Experiment gives undoped MnF2 (rutile, P42/mnm) a band gap of 9.0 eV.
Task: estimate the PBE result for a Fe(Mn) center in rutile manganese difluoride (P4_2/mnm, No. 136) (substitution level 1/8).
Answer: calculated largest Eg near the Fermi energy 1.275 eV and calculated E_LUMO − E_HOMO 0.302 eV

Task: estimate the r2SCAN+D3(BJ) result for a neutral In(Zn) center in InScZnO4 (R3m, No. 160) (49 atoms per supercell).
Answer: calculated largest Eg near the Fermi energy 2.310 eV and calculated E_LUMO − E_HOMO 0.000 eV

Q: What does MS2 give for Cd6Se5Te (P1, No. 1)?
A: The calculated largest Eg near the Fermi energy is 0.686 eV and the calculated E_LUMO − E_HOMO is 0.686 eV.

Q: What does HSE06 give for BaCd2CSe (P3m1) (under -1% of biaxial strain in the (0001) plane (on the ordered crystal's own axes))?
A: The calculated largest Eg near the Fermi energy is 0.530 eV and the calculated E_LUMO − E_HOMO is 0.530 eV.

Q: What does HSE06@PBE give for a neutral As(Al) center in GaAlPAs (R3m, No. 160) (28 atoms per supercell)?
A: The calculated largest Eg near the Fermi energy is 1.151 eV and the calculated E_LUMO − E_HOMO is 0.691 eV.

As measured, undoped B6P (R-3m) has a band gap of 3.35 eV.
Task: estimate the HSE06@PBE result for a neutral O(i) center in boron subphosphide (B6P) (R-3m, No. 166) (28 atoms per supercell).
Answer: calculated largest Eg near the Fermi energy 3.156 eV and calculated E_LUMO − E_HOMO 3.156 eV

Task: estimate the HSE06@PBE result for a neutral V(Te) center (site 3 of 3) in Cd8SSeTe6 (Pmm2, No. 25) (32 atoms per supercell).
Answer: calculated largest Eg near the Fermi energy 1.431 eV and calculated E_LUMO − E_HOMO 1.431 eV

Measurements on In0.5Al0.5N (alloy, wurtzite, P63mc) find an optical gap of 2.56 eV (film, sputtered on sapphire, degenerate n-type 10^20-10^21 cm-3, Burstein-Moss shifted).
Task: estimate the LDA result for ordered In0.5Al0.5N (P3m1, No. 156).
Answer: calculated largest Eg near the Fermi energy 0.986 eV and calculated E_LUMO − E_HOMO 0.986 eV

Q: What does r2SCAN give for ordered Ge0.25Si0.75 (Pmm2, No. 25) (+1% in-plane biaxial strain, (100)-oriented (pseudocubic {110}))?
A: The calculated largest Eg near the Fermi energy is 0.490 eV and the calculated E_LUMO − E_HOMO is 0.490 eV.

Q: What does SCAN give for GaB2P3 (P2_1, No. 4)?
A: The calculated largest Eg near the Fermi energy is 0.505 eV and the calculated E_LUMO − E_HOMO is 0.505 eV.

Task: estimate the PBE result for a neutral V(Se) center in Cd3SSeTe (P3m1, No. 156) (24 atoms per supercell).
Answer: calculated largest Eg near the Fermi energy 0.439 eV and calculated E_LUMO − E_HOMO 0.439 eV

Q: What does HSE06 give for a Cu(Ni) center in O1-nickel dioxide (P-3m1, No. 164) (1-in-9 doping, with -0.5% equibiaxial strain parallel to (0001)) (remark: doubtful)?
A: The calculated largest Eg near the Fermi energy is 1.004 eV.

Q: What does PBEsol give for Hf substituting for Ti in TiSiO4 (C2) (1 in 6)?
A: The calculated largest Eg near the Fermi energy is 4.003 eV and the calculated E_LUMO − E_HOMO is 4.003 eV.

As measured, undoped BaCu2Se2 (Pnma) has a band gap of 1.8 eV (powder, 295 K, diffuse reflectance).
Task: estimate the HSEsol result for a S(Se) center in BaCu2Se2 (I4/mmm, No. 139) (substitution level 1/10).
Answer: calculated largest Eg near the Fermi energy 1.207 eV and calculated E_LUMO − E_HOMO 1.207 eV

Q: What does LDA give for W2Mo2S5Se3 (P3m1, No. 156)?
A: The calculated largest Eg near the Fermi energy is 0.299 eV and the calculated E_LUMO − E_HOMO is 0.299 eV.

Q: What does PW91 give for P substituting for S (site 3 of 6) in Cd5ZnS6 (P3m1) (1 in 18)?
A: The calculated largest Eg near the Fermi energy is 0.947 eV and the calculated E_LUMO − E_HOMO is 0.000 eV.

In the lab, undoped AlAs (F-43m) shows a band gap of 2.16 eV.
Q: What does LAK give for a Sn(Al) center in wurtzite aluminum arsenide (substitution level 1/18)?
A: The calculated largest Eg near the Fermi energy is 1.710 eV and the calculated E_LUMO − E_HOMO is 0.000 eV.

Q: What does PBE give for a C(N) center in GeSi2N4 (I-42d, No. 122) (substitution level 1/16)?
A: The calculated largest Eg near the Fermi energy is 1.460 eV.

Q: What does PBE give for a neutral V(O) center (2-fold site) in HfSnSi2O8 (I-4m2, No. 119) (36 atoms per supercell)?
A: The calculated largest Eg near the Fermi energy is 1.052 eV and the calculated E_LUMO − E_HOMO is 0.925 eV.

Task: estimate the PBEsol result for a sheet of W3S5Se.
Answer: calculated largest Eg near the Fermi energy 1.899 eV and calculated E_LUMO − E_HOMO 1.899 eV

Task: estimate the HSE06 result for a Sr(K) center in buetschliite (K2CaC2O6) (substitution level 1/8).
Answer: calculated largest Eg near the Fermi energy 4.775 eV, calculated E_LUMO − E_HOMO 0.674 eV, net magnetic moment of the simulation cell (spin only) 1 μB and highest spin magnetic moment among all atomic sites 0.052 μB

Q: What does HSEsol give for a neutral V(Se) center (site 4 of 4) in Sn3PtSe8 (P-3m1, No. 164) (36 atoms per supercell)?
A: The calculated largest Eg near the Fermi energy is 0.621 eV and the calculated E_LUMO − E_HOMO is 0.621 eV.

In experiments on undoped SiC (4H polytype, P63mc), the band gap is 3.26 eV.
Task: estimate the LDA result for a N(C) center (site 2 of 2) in 4H-silicon carbide (P6_3mc, No. 186) (with 6.25% nitrogen).
Answer: calculated largest Eg near the Fermi energy 1.504 eV and calculated E_LUMO − E_HOMO 0.000 eV

Experiment gives WSSe (P3m1) an optical gap of 1.89 eV (film, 1 layer, 4 K, reflectance contrast and photoluminescence).
Q: What does HSE06@PBE give for a neutral S(Se) center (site 1 of 2) in WSSe (P-6m2, No. 187) (36 atoms per supercell)?
A: The calculated largest Eg near the Fermi energy is 1.077 eV and the calculated E_LUMO − E_HOMO is 1.077 eV.